Formula	Space group	Functional	Longitudinal sound speed c_l [km/s]	Shear wave velocity [km/s]	Debye temperature [K]	lab value
Ce3Pd3Bi4 intermetallic	I-43d	vdW-DF3-opt2	3.53	1.85	211	-
cubic nickelous oxide	-	r²SCAN+U	7.25	3.99	631	longitudinal speed of sound 6.6 km/s (293 K), transverse speed of sound 3.68 km/s (293 K), Debye temperature 579 K (298 K, from elastic constants, sound velocities)
cubic Laves phase ZrV2	-	revPBE	4.71	0.948	125	Debye temperature 219 K (Laves phase, calorimetric)
rock-salt yttrium monosulphide	-	vdW-DF2	5.45	2.88	320	longitudinal speed of sound 5.794 km/s (single crystal, isotropic average of ultrasonic single-crystal elastic constants), transverse speed of sound 3.181 km/s (single crystal, isotropic average of ultrasonic single-crystal elastic constants), Debye temperature 387 K (NaCl structure, from elastic constants)
layered perovskite SRO214	-	revPBE+D3	6.15	3.28	455	Debye temperature 417 K (polycrystal, calorimetric, low-temperature limit, fit 4-12 K, relaxation calorimetry)
ZnTe	F-43m	revPBE+D3	3.73	1.97	214	longitudinal speed of sound 3.8 km/s (298 K), Debye temperature 223 K (zincblende, from elastic constants, low-temperature limit)
B2 PdIn	-	vdW-DF2	3.19	1.25	154	-
hexagonal vanadium disilicide	-	revPBE+D3	9.36	5.91	846	longitudinal speed of sound 8.757 km/s (ultrasonic), transverse speed of sound 5.535 km/s (ultrasonic), Debye temperature 665 K (calorimetric, low-temperature specific heat)
rock-salt zirconium(IV) carbide	Fm-3m	r²SCAN+D4	8.40	5.14	718	longitudinal speed of sound 8.24 km/s (298 K), Debye temperature 699 K (experimental value quoted from Chang)
YGG garnet	-	vdW-DF3-opt2	6.94	3.82	558	Debye temperature 584.5 K (garnet)
rock-salt europous oxide	-	RPBE	4.43	2.63	337	Debye temperature 353 K
rock-salt muriate of potash	Fm-3m	LAK	4.41	2.42	246	longitudinal speed of sound 3.945 km/s (rock salt, 295 K, Hill average from single-crystal elastic constants, ultrasonic pulse), transverse speed of sound 2.19 km/s (300 K, isotropic average from single-crystal constants), Debye temperature 235 K (cubic)